Simulation summary

r2SCAN predicts that Pt2 Sb1 (Cmc2$_1$) has a net moment of 0.0 μB/atom.

HSE06 predicts that B1 F1 S1 (R3m) has a calculated least direct gap of 5.88 eV.

r2SCAN predicts that Br3 Mg2 Mn1 P1 (Pmm2) has a density of 3.17 g/cm³ and a cohesive energy of 3.28 eV/atom.

r2SCAN gives Pt1 Ru2 Si2 Y1 (Imma) a volume of 16 Å³/atom.

r2SCAN predicts that Fe1 Mn1 Ta2 (P4/mmm) has a net moment of 0.2 μB/atom.

r2SCAN+U gives Fe2SiO4 (P21/m) a volume of 11 Å³/atom. Measurements on Fe2SiO4 (Pnma) find a volume of 10.96 Å³/atom (296 K, diffraction).

r2SCAN gives La1 O6 Os1 Ti1 (Cmm2) a largest atomic moment of 0.98 μB, a magnetisation of 0.00 T and a lead of parallel spins over the best other order of -181 meV per magnetic atom.

r2SCAN gives Hg9Te (P21) an energy of formation of 0.0 eV/atom.

r2SCAN gives Bi1 Cr1 Cs5 O3 (P2$_1$/m) a volume of 38 Å³/atom.

HSE06 with spin-orbit coupling gives chalcopyrite CuAlS$_2$ an excess of the least direct gap over the band gap by HSE06 with spin-orbit coupling of 0.00 eV and a narrowing of HSE06's band gap by spin-orbit coupling of 0.01 eV.

r2SCAN+U+rVV10 predicts that Mn1 O4 V1 (C2/m) (remark: the magnetic order is undecided) has a largest atomic moment of 3.25 μB, a magnetisation of 0.00 T and a lead of parallel spins over the best other order of 0.0 meV per magnetic atom.

r2SCAN gives Li14 O13 Si3 (P$\bar{1}$) a volume of 9 Å³/atom.

r2SCAN+rVV10 predicts that Cd1 Fr2 Po4 Sn1 (C2) has a calculated least direct gap of 1.08 eV.

r2SCAN gives Na2Pt3Tl2 (P6/mmm) a volume of 19 Å³/atom.

r2SCAN+D4 predicts that BiSbTeS2 (P21/c) has a volume of 29 Å³/atom.

HSE06 predicts that Ba1 Hf2 O6 Ra1 (P6$_3$/mmc) has a net moment of 0.0 μB/atom.

r2SCAN gives PbCuO3 (Cc) a largest atomic moment of 0.63 μB, a magnetisation of 0.00 T, a size of the spin polarisation at Fermi level of 0.0 % and a lead of parallel spins over the best other order of -30.5 meV per magnetic atom.

r2SCAN predicts that Mo4FeNiB4 (P4/mnc) has a volume of 10 Å³/atom.

r2SCAN predicts that Fe$_2$NiGa inverse Heusler alloy has a density of 8.52 g/cm³, an energy above competing phases of 26 meV/atom, a cohesive energy of 4.39 eV/atom and a states at Fermi level of 0.41 per eV per atom.

the learned potential PET-MAD (on structures that it relaxed and DFT didn't) gives As1 Li2 Na1 O4 (Pmn2$_1$) (ion: Li, by: vacancy) a migration barrier for Li by vacancies, by a learned potential of 0.88 eV and a migration barrier for Li by vacancies in all three directions, by a learned potential of 1.45 eV.

r2SCANh predicts that Cu1 Ga1 Se4 Zn2 (P$\bar{4}$2m) has a calculated least direct gap of 1.41 eV, a density of 5.42 g/cm³ and an energy above competing phases of 10 meV/atom.

optB86b-vdW predicts that I1 Os1 Se1 (P2$_1$/c) has an energy of formation of 0.3 eV/atom.

r2SCAN gives Ce1 Fe1 Si1 (P4/nmm) (no spin) a density of 6.84 g/cm³, a cohesive energy of 4.88 eV/atom and a states at Fermi level of 1.138 per eV per atom.

r2SCAN gives Ir1 Mo1 Ti6 (Pm$\bar{3}$) a density of 7.46 g/cm³, an energy above competing phases of 102 meV/atom, a cohesive energy of 5.35 eV/atom and a states at Fermi level of 1.60 per eV per atom.

r2SCAN+rVV10 predicts that Co1 I6 Rh1 (R3) has a calculated band gap of 1.1 eV.

r2SCAN predicts that C7 N1 (R$\bar{3}$m) has a volume of 9 Å³/atom.

PBE predicts that SrZnGe (P63/mmc) has a density of 4.99 g/cm³, an energy above competing phases of -78 meV/atom, a cohesive energy of 2.69 eV/atom and a states at Fermi level of 0.18 per eV per atom.

r2SCAN+rVV10 predicts that As3 Ca1 Pd5 (Cmcm) (no spin) has a volume of 18 Å³/atom.

r2SCAN linear response gives K2Mn3S4 (Ibam) (transition: Néel) a Curie-Weiss temperature by linear response of -1777 K.

r2SCAN predicts that tetragonal CuFe$_2$O$_4$ (I4$_1$/amd) has a density of 5.40 g/cm³, an energy above competing phases of 113 meV/atom, a cohesive energy of 4.82 eV/atom and a states at Fermi level of 0.18 per eV per atom. Experiment gives CuFe2O4 (phase not stated) a density of 5.42 g/cm³ (X-ray density).

r2SCAN predicts that Fe1 H8 Sr1 (P4/nmm) has an energy of formation of -0.2 eV/atom.

HSE06 predicts that Be1 Ge2 S6 Sr1 (P1) has a calculated least direct gap of 3.67 eV.